First-principles data

TaCoNi<sub>2</sub>, slab cut parallel to the (100) plane, roughly 7 Å in thickness, outermost Co sites occupied by Ru
functional: r²SCAN
work function φ: 4.6 eV

AuNiBi2 (space group P-3m1), (10-10) surface, 3.8 Å film
functional: HSE
remark: doubtful
work function φ: 4.3 eV

double perovskite Ca<sub>2</sub>CoTeO<sub>6</sub>, neutral Ca antisite on the Co site, 40-atom simulation cell
functional: r2SCAN+rVV10
net magnetic moment of the simulation cell (spin only): 9 Bohr magnetons
maximum atom-resolved spin moment: 2.633 Bohr magnetons

RbLi₂YCl₆ (space group R3̄), Va_Y×, simulation box of 40 atoms
functional: HSE12s
calculated largest energy gap near the Fermi level: 4.923 eV
calculated highest occupied to lowest unoccupied eigenvalue gap: 0.795 eV
net magnetic moment of the simulation cell (spin only): 3 Bohr magnetons
maximum atom-resolved spin moment: 0.432 Bohr magnetons

BaCaPt<sub>2</sub>Ga<sub>2</sub> (space group P-3m1)
functional: GGA-PBEsol
c<sub>33</sub>: 62.52 GPa
c<sub>44</sub>: 16.88 GPa
Voigt-Reuss-Hill Poisson ratio ν<sub>VRH</sub>: 0.367
polycrystalline longitudinal sound velocity: 3.340 km/s
polycrystalline transverse sound velocity: 1.531 km/s
Debye temperature from elastic constants: 181.6 K

In<sub>5</sub>N<sub>2</sub>P<sub>2</sub>Sb (space group I-4m2), neutral vacancy on the N sublattice, 30-atom simulation cell
functional: r²SCAN
average DOS within approximately ±0.4 eV of the Fermi level: 0.185 states/eV per atom

LaCo<sub>2</sub> (space group P6/mmm), (11-20) face, 9.7 Å thick film
functional: HSE
remark: doubtful: the cells may be in different spin or electronic states, so their differences needn't come from the stated change
average DOS within approximately ±0.2 eV of the Fermi level: 0.322 states/eV per atom
spin polarization near the Fermi level: 15.62 %
maximum atom-resolved spin moment: 1.965 Bohr magnetons

Sr<sub>2</sub>YTaO<sub>6</sub> (space group P2<sub>1</sub>/c)
functional: LDA
calculated minimum direct band gap: 3.805 eV
expt.: optical gap = 4.7 eV (at room temperature, from the onset of optical absorption)

HfIrAl5 (space group P4/mmm), Nb substituting for Hf, 1 in 4
functional: HSE
ΔE<sub>sub</sub>: 0.6 eV

orthorhombic SiS<sub>2</sub>, substitutional Ru on the Si site, 1 of 16 replaced
functional: r²SCAN
net magnetic moment of the simulation cell (spin only): 2 Bohr magnetons
maximum atom-resolved spin moment: 1.092 Bohr magnetons

HfCo<sub>6</sub>Ge<sub>4</sub>Si<sub>2</sub> (space group P312), substitutional Zn on the Ge site (site 1 of 3), 1 of 12 replaced
functional: HSE
remark: doubtful: it includes the strain energy of another functional's geometry
ΔE<sub>sub</sub>: 1.1 eV

Ge<sub>2</sub>Sn<sub>4</sub>S<sub>4</sub>TeSe (space group Cm)
functional: r²SCAN
effective mass of electrons: 0.31 m0